DFT results

L12 PtNi3 (Pm-3m, no. 221), +3% uniaxial strain along [110], other dimensions held by PBEsol => magnetization M 0.64 μB per atom [lab value: unstrained PtNi3 (Cu3Au type (L1_2), ordered, Pm-3m): saturation moment per atom 0.38 μB (annealed, ordered; extrapolated to 0 K)]
SrNiMnGe2 (I-4m2) by PBEsol => magnetization M 0.55 μB per atom
tetragonal Cs2Sr2PAs (P4mm, no. 99) by MACE-MPA-0 (machine-learned potential) => formation enthalpy -0.77 eV atom⁻¹
tetragonal KAlSiO4 (I-4, no. 82), -1.5% biaxial strain in the (001) plane by r²SCAN0 => calculated E_g^dir 7.533 eV, median of the optical transition energies 16.26 eV
Ag2Se3 (Fdd2) by HSEsol => calculated E_g^dir 0.968 eV
rhombohedral Ca2SnI6 (R-3m, no. 166) by r²SCAN+rVV10 => formation enthalpy -1.67 eV atom⁻¹
tetragonal Nb3MoRu2 (P4/mmm, no. 123) by PET-OMAD-S (machine-learned potential) => cell volume per atom 15.8 Å3/atom
orthorhombic silver sesquioxide (Fdd2, no. 43), -1% biaxial strain in the (100) plane by PBEsol => cell volume per atom 12.2 Å3/atom [lab value: unstrained Ag2O3 (Fdd2): volume 12.36 Å³/atom (diffraction)]
Gd2Zr2O7 (C2/m) by SOGGA => hole eff. mass (directional harmonic avg.) 1.673 m0, largest local spin magnetic moment μ_spin 6.781 μ_B
monoclinic LiAgPb2S3 (Cm, no. 8) by HSE12s+SOC => cell volume per atom 24.4 Å3/atom
tetragonal Sr2Ti2Sb2OF2 (I4/mmm, no. 139), +1.5% biaxial strain in the (001) plane by r2SCAN => strain perpendicular to the (001) plane -1.627 %
orthorhombic Co2PtNi (Amm2, no. 38), -1.5% biaxial strain in the (100) plane by PBEsol (remark: doubtful) => strain energy 8.803 meV per atom, direction-averaged in-plane stress σ_ip (positive for tension) -7.342 GPa
monoclinic yttrium selenide fluoride (C2/m, no. 12) by r2SCAN (remark: doubtful: it includes the strain energy of another functional's geometry) => formation enthalpy -3.16 eV atom⁻¹
trigonal W3Se2Te4 (P3m1, no. 156), +1.6% uniaxial strain along [1-100] by LDA (remark: doubtful: the gap is so narrow that the bands may be inverted) => hole eff. mass (directional harmonic avg.) 0.641 m0
tetragonal MnFe3Te4 (P-42m, no. 111) by PBEsol (remark: without LO-TO splitting) => maximum zone-center phonon frequency (no LO-TO splitting) 243 cm-1
monoclinic C5H8O3S2 (P2_1/c, no. 14), at 2 GPa by HSE06+D3 => calculated E_gap 3.99 eV
Rh6PtCu (C2/m) by HSE06 => calculated E_gap 0.00 eV
rhombohedral CdZn5S6 (R3, no. 146) by mBJ => hole eff. mass (directional harmonic avg.) 0.670 m0
monoclinic In3Al3As4P2 (Cm, no. 8), at 1 GPa by PET-MAD-S 1.6 (machine-learned potential) => cell volume per atom 24.3 Å3/atom
trigonal NbSi2C3 (P3m1, no. 156) by LDA => N(E) within ~0.4 eV of E_F 0.237 states/eV per atom
β-bismuth trioxide, +1% uniaxial strain along [110] by HSE06 => length of lattice vector a 7.925 Å, c-axis lattice parameter 5.657 Å, volumetric mass density 8.713 g/cm³, nearest-neighbor distance averaged over all atoms 2.102 Å, d_min(O–first shell) 2.099 Å, longest O bond length in the first coordination shell 2.364 Å [lab value: unstrained Bi2O3 (β, P-421c): a = 7.743, c = 5.631 Å, density 9.17 g/cm³ (metastable phase)]
tetragonal TaAg2Al5 (I4/mmm, no. 139) by HSE06 => bulk modulus 99 GPa
tetragonal Ag8Zr (I4/mmm, no. 139) by PBEsol => cell volume per atom 17.2 Å3/atom
triclinic Ag2ZnBr2I2 (P1, no. 1) by r2SCAN => formation enthalpy -0.71 eV atom⁻¹